Simulation summary

PBEsol run on CdHgSe2 [P3m1] finished: bulk modulus = 52 GPa
HSE06@PBE run on tetragonal K3Cl2Br [I4/mmm] finished: calculated smallest direct gap = 5.964 eV
PBE run on tetragonal K2Si2O5 [I4_1/a] (remark: doubtful) finished: hole mass (harmonic mean over directions) = 5.686 m_e
r²SCAN run on TiVMoSi6 [P2] finished: calculated band gap = 0.00 eV
PBE run on Pb2Si3C5 [Cm] finished: density = 6.963 g/cm³, mean distance to the nearest neighbour = 1.970 Å, lattice constant a = 11.04 Å, lattice constant b = 3.330 Å, lattice constant c = 8.283 Å, β of the conventional cell = 118.9 °
PBEsol run on MnSiN2 [Pna21], spins alternating (001) planes finished: net moment = 0.00 μB per atom
PET-OMat-S (machine-learned potential) run on w-BN [P63mc], -0.75% biaxial strain in the (0001) plane (remark: without LO-TO splitting) finished: top optical phonon = 1126 cm⁻¹ [observed: unstrained BN (hexagonal, AA' stacking, P63/mmc): highest zone-centre phonon = 1366 cm⁻¹ (Raman spectroscopy)]
PBEsol run on tetragonal CaTl2Si2 [P4mm], -0.5% equibiaxial strain in (110) (remark: doubtful) finished: density of states within about 0.2 eV of the Fermi level = 0.240 states/eV per atom
PBEsol run on orthorhombic NiAl2 [Immm], -1.6% equibiaxial strain in (001) finished: lowest optical phonon at the zone centre (negative if imaginary) = 215.4 cm⁻¹
optB88-vdW run on cubic CuAl [Pm-3m] (remark: without LO-TO splitting) finished: top optical phonon = 245 cm⁻¹
PBE0 run on tetragonal HfO2 [I4_1/amd], at the lattice parameters of TiO2 finished: calculated band gap = 6.90 eV [observed: unstrained HfO2 (phase not stated): band gap = 5.68 eV]
B3LYP run on Cu2InGaO4 [P2/m], -1% uniaxial strain along [100] finished: calculated smallest direct gap = 2.672 eV
TPSS run on Sb2S2Te [I4/mmm], at 6 GPa (remark: doubtful) finished: density of states within about 0.2 eV of the Fermi level = 0.107 states/eV per atom
PBEsol run on orthorhombic PdAuSn8 [C222], under uniaxial strain of -0.8% in the [010] direction finished: density of states within about 0.2 eV of the Fermi level = 0.379 states/eV per atom, energy relative to the unstrained cell = 0.325 meV/atom, uniaxial stress, positive in tension = -0.532 GPa
r²SCAN run on Ta5Ge3 [I4/mcm], -1% biaxial strain in the (001) plane finished: density of states within about 0.4 eV of the Fermi level = 0.345 states/eV per atom, energy relative to the unstrained cell = 4.344 meV/atom, mean in-plane stress, positive in tension = -4.172 GPa
MACE-MPA-0 (machine-learned potential) run on monoclinic Cd4CuGaO6 [P2/m] finished: energy of formation = -1.13 eV per atom
PBEsol run on hexagonal MnPtGa [P6_3/mmc], under uniaxial strain of -1% in the [1-100] direction finished: net moment = 1.12 μB per atom [observed: unstrained MnPtGa (P63/mmc): saturation moment per atom = 1.1 μB (single crystal, 2 K, SQUID-VSM magnetometry)]
PBEsol run on Li2Fe2PAs [P4mm], spins alternating (110) planes finished: net moment = 0.00 μB per atom
PBEsol run on cubic YAu [Pm-3m], at the lattice parameters of YCu finished: mean distance to the nearest neighbour = 2.959 Å, mean distance from the Au site to its 8 nearest neighbours = 2.959 Å
PBE run on tetragonal FeCo2IrAl8 [P4/mmm], under an applied pressure of 4 GPa finished: volume = 15.3 Å³ per atom
PBE run on orthorhombic Li4TiS3O [Cmc2_1] finished: energy of formation = -1.56 eV per atom
r²SCAN run on trigonal ScAlN2 [P3m1] finished: volume = 12.3 Å³ per atom
PBEsol run on hexagonal TaW4C5 [P-6m2] finished: volume = 10.5 Å³ per atom
PBE run on tetragonal WTaGe2Si2 [P4mm] finished: volume = 15.1 Å³ per atom
PBEsol run on tetragonal Ti2NbN3 [I4/mmm], biaxially strained by +2.4% in the (001) plane, cell otherwise fixed finished: mean distance to the nearest neighbour = 2.100 Å, shortest distance from Nb to its first shell of neighbours = 2.167 Å, longest distance from Nb to its first shell of neighbours = 2.189 Å
LDA run on AgH4SbO4 [P2/m] finished: hole mass (harmonic mean over directions) = 1.591 m_e
r2SCAN+rVV10 run on tetragonal Li2TiWO6 [P4/mmm] finished: mean electron mass = 0.28 electron masses
PBEsol run on tetragonal Pb2FeTaO6 [P4/mmm], under +3.6% shear between [110] and [001] (remark: not the ground state) finished: mean distance to the nearest neighbour = 2.107 Å, shortest distance from Fe to its first shell of neighbours = 1.974 Å, longest distance from Fe to its first shell of neighbours = 2.045 Å
PW91 run on bcc Cs finished: elastic constant C44 = 1.41 GPa, Poisson's ratio (Hill average) = 0.359 [observed: C44 = 1.48 GPa (bcc, single crystal, 78 K), Poisson's ratio = 0.295]
r²SCAN run on Pb2ZrSnO6 [P4/mmm] (remark: doubtful: it includes the strain energy of another functional's geometry) finished: energy of formation = -2.16 eV per atom
SCAN run on rhombohedral Hf3Zr2C5 [R-3m], under uniaxial strain of -1% in the [0001] direction finished: density of states within about 0.2 eV of the Fermi level = 0.128 states/eV per atom
PBE run on ScAlSi2O7 [C2] finished: mean electron mass = 1.96 electron masses